{"compound": "Al4Pt3Ir", "space_group": "Pm", "method": "PBE+SOC", "remark": "doubtful: it includes the strain energy of another functional's geometry", "formation enthalpy [eV per atom]": -0.8}
{"compound": "PbS", "system": "nanosheet", "method": "HSE06@PBE", "calculated band-gap energy [eV]": 2.1}
{"compound": "B2PN", "space_group": "P-4m2", "method": "GFN1-xTB (tight binding)", "direction-averaged hole mass m_h (harmonic mean) [m0]": 0.401, "polycrystalline shear modulus in the Voigt-Reuss-Hill approximation [GPa]": 190.8, "polycrystalline Young's modulus (Hill) [GPa]": 450.6, "C11 [GPa]": 512.4, "C12 [GPa]": 48.36}
{"compound": "Ga2MgAs2", "space_group": "R-3m", "method": "DFT-PBE", "density of states within about 0.2 eV of the Fermi energy [states/eV per atom]": 0.095, "polycrystalline shear modulus in the Voigt-Reuss-Hill approximation [GPa]": 31.92, "polycrystalline Young's modulus (Hill) [GPa]": 80.47, "C11 [GPa]": 106.5, "C12 [GPa]": 32.57, "C13 [GPa]": 29.65}
{"compound": "ordered NbS0.5Se1.5", "system": "nanosheet, using the Mo2SSe3 cell parameters", "method": "DFT-PBEsol", "mean NN distance [Å]": 2.491, "geometric thickness (center to center of the outermost atoms) [Å]": 3.526, "average Nb-site bond length (6 nearest neighbors) [Å]": 2.529}
{"compound": "ordered AlTe0.5S0.5", "space_group": "Fmmm", "method": "DFT-PBEsol", "formation enthalpy [eV per atom]": -0.3}
{"compound": "In3Al3P2As4", "space_group": "Cm", "method": "PET-OMat-S (machine-learned potential)", "incompressibility [GPa]": 60}
{"compound": "NbFeSr2O6", "space_group": "P4/mmm", "method": "DFT (r2SCAN)", "density of states within about 0.2 eV of the Fermi energy [states/eV per atom]": 0.131, "maximum local spin moment [μ_B]": 4.017}
{"compound": "Na3ScCl6", "space_group": "P21/c", "method": "DFT-PBE", "calculated minimum vertical band gap [eV]": 4.029}
{"compound": "ZrTaC2", "space_group": "P4/mmm", "method": "DFT-PBEsol", "volume per atom [Å3/atom]": 12}
{"compound": "NbNaO3", "space_group": "Amm2", "method": "DFT-PBEsol", "remark": "without LO-TO splitting", "highest optical phonon frequency at Γ [1/cm]": 627}
{"compound": "CuAu-ordered Ga0.5Al0.5N", "method": "PET-OMat-S (machine-learned potential)", "volume per atom [Å3/atom]": 11}
{"compound": "NbScO4", "space_group": "P-4m2", "system": "P = 2 GPa", "experiment": "NbScO4 (P2/c): optical gap 4.8 eV (from a fit with excitons, not a Tauc plot, at room temperature, by diffuse reflectance, on a powder)", "method": "GLLB-SC", "calculated minimum vertical band gap [eV]": 4.211}
{"compound": "SnZrSr2O6", "space_group": "P4/mmm", "method": "rigid-ion Morse (force field)", "volume per atom [Å3/atom]": 14}
{"compound": "SnSi4Ge5", "space_group": "Imm2", "system": "+1.5% shear strain between [001] and [100]", "method": "GFN1-xTB (tight binding)", "E(ε) − E(0) [meV atom⁻¹]": 0.719, "shearing stress (τ) [GPa]": 0.642}
{"compound": "ordered CdS0.25Se0.25Te0.5", "space_group": "Pm", "method": "r2SCAN+rVV10", "density ρ [g/cc]": 6.849, "mean NN distance [Å]": 2.797, "cell length a [Å]": 5.890, "lattice parameter b [Å]": 4.062, "lattice parameter c [Å]": 8.268, "conventional unit-cell parameter β [°]": 90.03}
{"compound": "hcp Cu", "method": "PW91", "density of states within about 0.2 eV of the Fermi energy [states/eV per atom]": 0.301, "average v_F [10⁵ m/s]": 10.63}
{"compound": "Cd3SSe2", "space_group": "P3m1", "method": "DFT-PBE", "remark": "without LO-TO splitting", "highest optical phonon frequency at Γ [1/cm]": 256}
{"compound": "ZrO2", "space_group": "Pca21", "system": "+1% biaxial strain in the (100) plane", "experiment": "unstrained ZrO2 (Pca21): volume 11.28 Å³/atom (diffraction)", "method": "PET-MAD-S 1.6+D3(BJ) (machine-learned potential)", "volume per atom [Å3/atom]": 11}
{"compound": "RuCr2MoN4", "space_group": "Pmm2", "method": "SevenNet-0 (machine-learned potential)", "remark": "without LO-TO splitting", "highest optical phonon frequency at Γ [1/cm]": 561}
{"compound": "L12 Al3Sc", "system": "biaxial ε_∥ = -0.75%, (001) plane", "method": "DFT-PBE", "remark": "without LO-TO splitting", "highest optical phonon frequency at Γ [1/cm]": 337}
{"compound": "La2MnVO6", "space_group": "Fm-3m", "method": "DFT-PBE", "remark": "not the ground state", "volume per atom [Å3/atom]": 12}
{"compound": "Heusler SnNi2Mn", "space_group": "Fm-3m", "experiment": "saturation moment per atom 1.05 μB (L2_1 Heusler)", "method": "DFT-PBEsol", "net magnetization [μB per atom]": 1.0}
{"compound": "ordered In0.5Al0.5P0.5Sb0.5", "space_group": "R3m", "method": "DFT (r2SCAN)", "density of states within about 0.2 eV of the Fermi energy [states/eV per atom]": 0.031}